Volume: calculated and measured

Sm3Ru4Ge13 (Pm-3n): calculated: r²SCAN 18.52 Å³/atom | lab: 18.32 Å³/atom (diffraction)
C4H12Cl2CuN20 (P4nc): calculated: rVV10 10.09 Å³/atom; r2SCAN+D3(BJ) 9.936 Å³/atom; SevenNet-l3i5+D3(BJ) (machine-learned potential) 9.97 Å³/atom | lab: 10.27 Å³/atom (294 K, diffraction)
Co (Fm-3m): calculated: GGA-PBE 10.9 Å³/atom; r²SCAN 10.84 Å³/atom; DFT-LDA 10.06 Å³/atom | lab: 11.13 Å³/atom (diffraction); 11.17 Å³/atom (diffraction); 11.13 Å³/atom (291 K, diffraction)
Rb2LiPO4 (Cmc21): calculated: r2SCAN+rVV10 15.2 Å³/atom; r²SCAN 15.57 Å³/atom | lab: 15.45 Å³/atom (296 K, diffraction)
SrCrO4 (P21/c): calculated: GGA-PBEsol 14.11 Å³/atom; r²SCAN 14.32 Å³/atom; DFT-LDA 13.38 Å³/atom | lab: 14.26 Å³/atom (diffraction)
RbTmO2 (R-3m): calculated: OFR2 16.35 Å³/atom; GGA-PBE 16.83 Å³/atom; r²SCAN 16.38 Å³/atom | lab: 16.57 Å³/atom (diffraction)
CeRhSb (Pnma): calculated: r²SCAN 22.56 Å³/atom; r2SCAN+rVV10 22.22 Å³/atom; GGA-PBE 22.33 Å³/atom | lab: 22.53 Å³/atom (293 K, diffraction)
C10H16O10Zn (P-1): calculated: r2SCAN+rVV10 8.41 Å³/atom | lab: 9.01 Å³/atom (293 K, diffraction)
K4VP2S9 (Pna21): calculated: r2SCAN+rVV10 25.74 Å³/atom | lab: 26.17 Å³/atom (180 K, diffraction)
breyite (CaSiO3): calculated: r²SCAN 12.53 Å³/atom; r2SCAN+rVV10 12.35 Å³/atom; HSE 12.68 Å³/atom | lab: 13.36 Å³/atom (diffraction); 12.56 Å³/atom (diffraction); 13.26 Å³/atom (diffraction)
C5H8LiNO4 (P212121): calculated: r2SCAN+rVV10 8.34 Å³/atom | lab: 8.83 Å³/atom (299 K, diffraction)
Ba5In4Sb6 (Pmmn): calculated: r2SCAN+rVV10 36.65 Å³/atom | lab: 36.12 Å³/atom (120 K, diffraction)